Calculations on the (11-20) facet of Fe$_5$Ni (R-3m) (5.8 Å film) with GGA-PBE yield a mean nearest-neighbour distance of 2.326 Å, a vertical distance between the film's topmost and bottommost nuclei of 4.644 Å and a minimum atomic pair distance r$_{min}$ of 2.283 Å.
Calculations on ordered W$_{0.5}$Mo$_{0.5}$Se$_2$ (P-6m2) (under -1.2% of biaxial strain in the (0001) plane) with PBE+D3(BJ) yield a computed maximum gap around the Fermi energy of 0.798 eV and a computed HOMO-LUMO energy gap ΔE$_{HL}$ of 0.798 eV. When W0.5Mo0.5Se2 (monolayer, P63/mmc) is measured, the optical gap is 1.57 eV (monolayer, 300 K, photoluminescence).
Calculations on the (100) facet of ordered Mg$_{0.6}$Zn$_{0.4}$O (C2/m) (4.3 Å film) with PBE+U (remark: doubtful: it includes the strain energy of another functional's geometry) yield a surface formation energy of 2.49 J/m2.
With r²SCAN+D3(BJ), we obtain for a sheet of WMoO4 (Cm) (1 layer) an IP of 6.74 eV.
Calculations on neutral antisite Se on the In sublattice (site 3 of 4) in In$_4$TeSe$_2$S (P3m1) (32-atom cell, from the pure elements) with SevenNet-l3i5+D3(BJ) (machine-learned potential) yield a formation enthalpy of 0.89 eV.
Calculations on BiInSb$_2$Te$_6$ (Cm) with DFT-LDA (remark: doubtful) yield a density of states within about 0.2 eV of the Fermi energy of 0.100 states/eV per atom.
Calculations on the (001) facet of baddeleyite-type TaNO (5.2 Å film) with HSE06@PBE yield an electron affinity (EA) of 4.04 eV.
With GGA-PBEsol, we obtain for the (10-10) facet of wurtzite AlAs (P6$_3$mc) (13.9 Å film) a mean nearest-neighbour distance of 2.433 Å, a vertical distance between the film's topmost and bottommost nuclei of 12.10 Å and a minimum atomic pair distance r$_{min}$ of 2.362 Å.
With GGA-PBE, we obtain for the (001) facet of MnP-type NiGe (11.5 Å film) a density of states within about 0.2 eV of the Fermi energy of 0.460 states/eV per atom.
With r²SCAN, we obtain for DyAlO$_3$ (R-3c) a highest spin moment of any atom of 4.840 Bohr magnetons. Experiment gives DyAlO3 (Pnma) an ordered moment of 8.2 μB (for Dy, 1.5 K).
Calculations on the (10-10) surface of 6H-ZnS (P63mc) (10.9 Å film) with DFT-LDA (remark: doubtful: it includes the strain energy of another functional's geometry) yield a surface formation energy of 1.01 J/m2.
Calculations on the (110) facet of zinc blende CdTe (11.7 Å film) with MS2 (remark: doubtful: it includes the strain energy of another functional's geometry) yield a surface formation energy of 0.26 J/m2.
With AM05, we obtain for a neutral Ge interstitial in diamond-cubic Ge (Fd-3m) (32-atom cell) a highest spin moment of any atom of 0.000 Bohr magnetons.
With GGA-PBEsol, we obtain for the (110) facet of AgAlTe$_2$ (I-42d) (13.2 Å film) (remark: doubtful: it includes the strain energy of another functional's geometry) a surface formation energy of 0.32 J/m2.
Calculations on InAlPSb (P3m1) with GGA-PBEsol yield a formation energy per atom of -0.19 eV/atom.
Calculations on YInO$_3$ (C2/m) with SevenNet-0 (machine-learned potential) yield a volume of 14.6 Å^3/atom. Experiment gives YInO3 (P63cm) a volume of 13.86 Å³/atom (diffraction).
With GGA-PBEsol, we obtain for the (001) facet of SbTe$_2$I (Pmma) (11.3 Å film) a vacuum work function of 5.00 eV.
Calculations on a neutral Al vacancy defect (site 3 of 4) in kyanite (Al$_2$SiO$_5$) (32-atom cell, from the pure elements) with r²SCAN+D4 (remark: doubtful: it includes the strain energy of another functional's geometry) yield a formation enthalpy of 13.94 eV.
Calculations on CoNi (R-3m) with GGA-PBEsol yield a density of states within about 0.4 eV of the Fermi energy of 1.157 states/eV per atom, a spin polarization near the Fermi level of -68.39 % and a highest spin moment of any atom of 1.707 Bohr magnetons. In the lab, CoNi (Fm-3m) shows an ordered moment of 1.8 μB (for Co, neutron diffraction).
Calculations on neutral antisite Ge on the In sublattice in a sheet of GeIn$_2$Te$_4$ (28-atom cell) with r²SCAN yield a thickness excluding van der Waals radii of 10.43 Å, a mean outward displacement of first-shell atoms from the defect site of -0.006 Å and a largest displacement of a host atom of 0.103 Å.
Calculations on the (001) facet of pyrite-type FeSe$_2$ (11.4 Å film) with revPBE (remark: doubtful) yield an electron affinity (EA) of 4.41 eV.
Calculations on the (11-20) facet of Ca$_2$F$_3$Cl (R3m) (5.9 Å film) with GGA-PBE yield a computed direct band gap of 4.999 eV.
Calculations on S incorporated on the N sublattice in Ge$_3$N$_4$ (I-43d) (1 in 16) with GGA-PBE (remark: doubtful: it includes the strain energy of another functional's geometry) yield a substitution energy of 2.39 eV.
With AM05, we obtain for B20 CoGe (P2$_1$3) (remark: doubtful: it includes the strain energy of another functional's geometry) a formation energy per atom of -0.33 eV/atom.
Calculations on neutral antisite Nb on the Ta sublattice in TaNb$_2$N$_3$ (P-6m2) (24-atom cell) with LAK yield a density of states within about 0.4 eV of the Fermi energy of 0.069 states/eV per atom.
With r²SCAN+D3(BJ)-ATM, we obtain for a neutral Ga vacancy defect in ScCu$_2$GaO$_4$ (P-3m1) (32-atom cell, from the pure elements) a formation enthalpy of 7.05 eV.
With GGA-PBE, we obtain for the (001) facet of ordered Zr$_{0.5}$Ti$_{0.5}$O$_2$ (I4$_1$/a) (5.2 Å film) a computed E$_g$ of 3.23 eV. As measured, bulk Zr0.5Ti0.5O2 (alloy, Pbcn) has a band gap of 3.65 eV (diffuse reflectance at room temperature).
With LAK, we obtain for a neutral Si vacancy (site 2 of 5) in 15R-SiC (R3m) (70-atom cell) a total spin magnetic moment of the cell of 2 Bohr magnetons and a highest spin moment of any atom of 0.382 Bohr magnetons.
With PET-OMAD-S (machine-learned potential), we obtain for the (010) facet of Ta$_2$O$_5$ (Pmmn) (19.7 Å film) (remark: doubtful) a surface formation energy of 0.76 J/m2.
Calculations on InAlS$_3$ (R3c) with GGA-PBEsol yield a directionally averaged hole effective mass (harmonic mean) of 0.671 m0.
Calculations on W incorporated on the Zr sublattice in Zr$_2$TaC$_2$N (I4/mmm) (1 in 10) with TPSS yield a density of states within about 0.4 eV of the Fermi energy of 0.295 states/eV per atom.
With vdW-DF-cx, we obtain for the (100) facet of IrPtSi$_2$ (Pmn2$_1$) (3.5 Å film) (remark: doubtful: it includes the strain energy of another functional's geometry) a surface formation energy of 1.83 J/m2.